Computed values

Al3P2As [Imm2, orthorhombic], +1% [001] uniaxial strain by HSE06@PBE -> calculated band gap 2.1 eV
Ga2TeSe [Cm, monoclinic], [100], [010] shear strain component = +1.5% by r²SCAN+D3(BJ) -> calculated band gap 0.2 eV [experiment: GaTe0.5Se0.5 (alloy, monoclinic, C2/m): band gap = 1.8 eV (nanostructure, photoluminescence)]
GaAlTe2, free-standing 2D crystal, biaxially strained in plane by -1.6% by PBE0@PBE -> calculated band gap 3.0 eV
AlGaN2 [R-3m] by PBEsol -> calculated band gap 2.3 eV
CoPt3Si8 [R-3m, rhombohedral] by LDA -> calculated band gap 0.0 eV
Ga2AlN3 [P3m1, trigonal] by r2SCAN -> calculated band gap 2.6 eV [experiment: Ga2AlN3 (alloy, P63mc): band gap = 4.09 eV (film, photoluminescence peak)]
lutetium orthoaluminate (LuAlO3) [I4/mcm, tetragonal] by PBE -> calculated band gap 4.2 eV
ZrTi3O8 [P-4m2, tetragonal] by HSE06 -> calculated band gap 3.5 eV